Relaxed structures from a DFT study of As on Li's site in LiTaO3 (R3c)

They can include metastable forms and reference structures, such as a clean host or a free molecule. Learned potentials proposed many of the starting structures, and made any amorphous part.

A periodic cell (AsLi15O48Ta16, charge +4), relaxed in r2SCAN with forces of up to 0.17 eV/Å left:
80
Lattice="5.1374 -8.8982 0 -5.1374 -8.8982 0 -5.1374 -2.9661 -9.201" pbc="T T T"
Li -7.639 -16.259 -9.175
Li -2.642 -16.281 -9.179
Li -5.118 -11.942 -9.185
As 0.002 -11.866 -8.913
Ta -5.137 -14.83 -8.463
Ta -7.565 -10.34 -8.511
Ta -2.674 -10.28 -8.507
Ta -5.169 -6.077 -8.512
O -4.297 -19.599 -7.674
O -1.429 -11.721 -7.673
O -4.548 -4.277 -7.674
O -4.118 -16.148 -7.52
O -6.787 -15.047 -7.52
O -1.65 -15.042 -7.52
O -4.497 -13.284 -7.526
O -6.697 -11.707 -7.518
O -4.183 -10.584 -7.486
O -7.072 -8.88 -7.486
O -1.916 -8.842 -7.525
O -4.146 -7.233 -7.491
Li -5.137 -17.774 -6.953
Li -2.58 -13.361 -6.956
Li -7.687 -13.349 -6.954
Li -5.133 -8.896 -6.726
Ta -2.597 -16.315 -6.154
Ta -5.12 -11.894 -6.154
Ta -2.553 -7.389 -6.153
Ta 0.001 -11.865 -6.011
O -3.618 -17.648 -5.225
O -3.218 -14.792 -5.18
O -6.129 -13.187 -5.179
O -0.96 -13.236 -5.183
O -3.458 -12.106 -5.217
O -5.748 -10.336 -5.238
O -0.705 -10.348 -5.184
O -3.579 -8.71 -5.235
O -6.077 -7.639 -5.231
O -0.927 -7.612 -5.177
O -3.197 -5.836 -5.225
O -3.47 -3.11 -5.18
Li -5.136 -14.827 -4.657
Li -2.659 -10.371 -4.601
Li -7.649 -10.305 -4.602
Li -5.097 -6.011 -4.6
Ta -2.574 -13.405 -3.871
Ta -5.138 -8.897 -3.89
Ta -0.043 -8.866 -3.872
Ta -2.518 -4.426 -3.868
O -1.661 -18.016 -2.959
O -4.109 -10.224 -2.958
O -4.494 -7.345 -2.959
O -4.218 -13.558 -2.894
O 0.947 -13.547 -2.884
O -1.929 -11.842 -2.886
O 0.988 -10.202 -2.884
O 0.644 -7.363 -2.894
O -1.559 -5.77 -2.893
O -1.896 -2.917 -2.854
O -1.578 -14.691 -2.849
O -1.653 -9.082 -2.848
Li -2.564 -16.352 -2.373
Li -5.101 -11.84 -2.379
Li -2.598 -7.391 -2.376
Li 0.002 -11.862 -2.222
Ta 0.083 -14.789 -1.635
Ta -2.568 -10.476 -1.64
Ta 2.492 -10.334 -1.637
Ta 0.004 -5.933 -1.646
O -0.795 -16.386 -0.552
O -0.602 -13.337 -0.603
O -3.618 -11.713 -0.629
O 1.584 -11.65 -0.599
O -0.974 -10.6 -0.598
O -3.518 -8.911 -0.554
O 1.948 -8.798 -0.636
O -0.997 -7.296 -0.63
O -3.455 -6.174 -0.627
O 1.678 -6.112 -0.624
O -0.68 -4.385 -0.631
O -0.82 -1.399 -0.551
